| Crystal | Symmetry | System | Theory | Remark | Result | experimental value |
|---|---|---|---|---|---|---|
| Na4Si3Ge | Pmm2 | - | MS0 | - | mean density of states in a window of roughly ±0.2 eV centred on E_F 0.237 states/eV per atom | - |
| HfMnCoPt | Pmmm | - | GGA-PBEsol | - | wavenumber of the lowest-lying optical phonon at the Brillouin zone centre (negative if imaginary) 114.8 cm^-1 | - |
| NiIn4Ag | P4/mmm | - | GGA-PBEsol | - | wavenumber of the lowest-lying optical phonon at the Brillouin zone centre (negative if imaginary) -37.24 cm^-1 | - |
| TiRh2Al | Fm-3m | at the lattice parameters of TiCo2Al | rVV10 | - | mean density of states in a window of roughly ±0.2 eV centred on E_F 0.733 states/eV per atom; mean Fermi speed 2.953 10⁵ m/s | - |
| rhombohedral LaOF | R-3m | - | DD-r2SCANH | - | computed smallest valence-to-conduction band gap at the same k-point 7.011 eV | - |
| Bi6WO12 | R-3 | - | r²SCAN | - | directionally averaged hole effective mass (harmonic mean) 1.051 m_e | - |
| TaFeNi2 | P4/mmm | - | GGA-PBEsol | without LO-TO splitting | highest-frequency Γ mode without LO–TO splitting 265 cm^-1 | - |
| CrSn2 | P6222 | under biaxial strain of +1.5% in the (0001) plane, other dimensions fixed | r2SCAN+SOC | - | mean density of states in a window of roughly ±0.2 eV centred on E_F 0.645 states/eV per atom; maximum local spin moment 3.528 μB; magnitude of the largest atomic orbital magnetic moment 0.017 μB | - |
| AlB2P2Sb | P3m1 | - | GGA-PBEsol | - | wavenumber of the lowest-lying optical phonon at the Brillouin zone centre (negative if imaginary) 93.04 cm^-1 | - |
| Rb2MnCl6 | Fm-3m | tetrahedral spin order | HSE06 | - | maximum local spin moment 3.260 μB | - |
| OsRhPtNi | Pmmm | +2.4% biaxial strain in the (010) plane | GGA-PBEsol | - | mean density of states in a window of roughly ±0.2 eV centred on E_F 1.556 states/eV per atom; mean Fermi speed 2.845 10⁵ m/s; strain energy 21.09 meV/atom; direction-averaged in-plane stress σ_ip (positive for tension) 9.944 GPa | - |
| SnSi5CGe5 | P3m1 | - | MS0 | - | mean density of states in a window of roughly ±0.4 eV centred on E_F 0.095 states/eV per atom | - |
| Pd2Cu13 | P-1 | (001) biaxial strain, ε = +3% | r²SCAN | - | mean density of states in a window of roughly ±0.4 eV centred on E_F 0.299 states/eV per atom; strain energy 10.51 meV/atom; direction-averaged in-plane stress σ_ip (positive for tension) 3.955 GPa | - |
| TaNbSn4 | I422 | +4.5% biaxial strain in the (110) plane | GGA-PBEsol | - | mean density of states in a window of roughly ±0.2 eV centred on E_F 0.651 states/eV per atom; strain energy 56.38 meV/atom; direction-averaged in-plane stress σ_ip (positive for tension) 8.204 GPa | - |
| RbYS2 | R-3m | - | GGA-PBEsol | - | computed band-gap energy 2.15 eV | RbYS2 (R-3m): band gap = 4.04 eV (doped, band edge in photoluminescence excitation) |
| TaWCo4 | P-3m1 | - | GGA-PBEsol | doubtful: the cells may be in different spin or electronic states, so their differences needn't come from the stated change | E_Hill 341.4 GPa | - |
| SrAgAs | I41md | - | PET-MAD-S 1.6 (machine-learned potential) | - | Debye temperature Θ_D from the average sound velocity 226.6 K | SrAgAs (P63/mmc): Debye temperature = 220 K (single crystal, calorimetric, low-temperature Cp/T fit with T^3 and T^5 terms) |
| LuNiSi | I41md | on the lattice of CeNiSi | r²SCAN | - | K_0 83 GPa | - |
| BeMg4Te5 | I-4 | - | GGA-PBEsol | - | computed smallest valence-to-conduction band gap at the same k-point 2.451 eV | - |
| Sr2MgBN3 | P4/mmm | - | HSE06 | - | computed smallest valence-to-conduction band gap at the same k-point 1.657 eV | - |
| Au2Sn | Fm-3m | - | HSE06 | - | computed band-gap energy 0.00 eV | - |
| Ga5Al3TeSe7 | P3m1 | at 3 gigapascals | r2SCAN+D3(BJ) | - | computed band-gap energy 0.59 eV | - |
| MnFe4Pd2Ni | P4/mmm | +2.4% uniaxial strain along [100], other dimensions held | MGGAC | - | net magnetization 2.18 Bohr magnetons per atom | - |
| tetragonal Sr3Ru2O7 | - | (001) biaxial strain, ε = -0.8% | r²SCAN | - | average volume per atom 13.0 Å³/atom | unstrained Sr3Ru2O7 (I4/mmm): volume = 12.96 Å³/atom (diffraction) |